{"compound": "O3-type CrNaS2", "system": "(0001)-plane biaxial strain: -1%", "method": "DFT-PBE", "magnetic moment [μ_B/atom]": 0.75}
{"compound": "GeCrTe3", "system": "2D slab", "method": "DFT-PBE", "magnetic moment [μ_B/atom]": 0.60}
{"compound": "MoFePbO5", "space_group": "P-1", "method": "PBE+U", "magnetic moment [μ_B/atom]": 0.50}
{"compound": "Fe5Co2Pt2Ni", "space_group": "P4/mmm", "method": "DFT-r2SCAN", "magnetic moment [μ_B/atom]": 1.97}
{"compound": "cubic VPbO3", "space_group": "Pm-3m", "method": "DFT-PBE", "remark": "doubtful", "magnetic moment [μ_B/atom]": 0.07}
{"compound": "TlCrO2F2", "space_group": "P21/m", "method": "PBE+U", "magnetic moment [μ_B/atom]": 0.00}
{"compound": "CoGe", "space_group": "R-3m", "method": "DFT-PBEsol", "magnetic moment [μ_B/atom]": 0.12}
{"compound": "KCrVO4", "space_group": "Pmmn", "method": "PBE+U", "magnetic moment [μ_B/atom]": 0.00}
{"compound": "antiperovskite Co3ZnC", "system": "FM state", "method": "rSCAN", "magnetic moment [μ_B/atom]": 0.78}
{"compound": "NiCoRu2", "space_group": "P2/m", "system": "cell parameters taken from Fe2CoNi", "method": "DFT-PBE", "magnetic moment [μ_B/atom]": 0.25}
{"compound": "ZnCoOS", "space_group": "P3m1", "method": "SCAN", "magnetic moment [μ_B/atom]": 0.75}
{"compound": "B2 MnNi", "space_group": "Pm-3m", "method": "rSCAN", "magnetic moment [μ_B/atom]": 2.39}
{"compound": "CoFe2YH6", "space_group": "Amm2", "method": "DFT (LDA)", "magnetic moment [μ_B/atom]": 0.21}
{"compound": "awaruite (FeNi3)", "method": "AM05", "magnetic moment [μ_B/atom]": 1.16, "experiment": "saturation moment per atom = 1.183 μB (magnetic induction)"}
{"compound": "YMnAl", "space_group": "P4/nmm", "system": "on the lattice of YMnSi", "method": "DFT (LDA)", "magnetic moment [μ_B/atom]": 0.75}
{"compound": "MoW2VS8", "space_group": "P3m1", "system": "at a pressure of 1 GPa", "method": "DFT-PBE", "magnetic moment [μ_B/atom]": 0.06}
{"compound": "Ge2Fe2O5", "space_group": "P-3m1", "method": "MS2", "magnetic moment [μ_B/atom]": 0.91}
{"compound": "NiCu2F6", "space_group": "P4_2/mnm", "method": "PBE+U", "magnetic moment [μ_B/atom]": 0.00}
{"compound": "V4Pb2O9F2", "space_group": "C2/m", "method": "DFT-r2SCAN", "magnetic moment [μ_B/atom]": 0.00}
{"compound": "Hf3Ti2Ga3", "space_group": "P63/mcm", "system": "+1.6% biaxial strain in the (0001) plane", "method": "DFT-PBEsol", "magnetic moment [μ_B/atom]": 0.01}
{"compound": "ordered Ta0.5Nb0.5MoCo6", "space_group": "P-6m2", "system": "(0001)-plane biaxial strain: -0.5%", "method": "DFT-PBE", "magnetic moment [μ_B/atom]": 0.24}
{"compound": "CoFe2Mn", "space_group": "Pmmm", "method": "DFT-r2SCAN", "magnetic moment [μ_B/atom]": 2.62}
{"compound": "VSe2", "space_group": "P-3m1", "method": "PBE+D3(BJ)", "remark": "doubtful", "magnetic moment [μ_B/atom]": 0.11}
{"compound": "Ba2FeF6", "space_group": "Cmce", "method": "DFT-r2SCAN", "magnetic moment [μ_B/atom]": 0.00}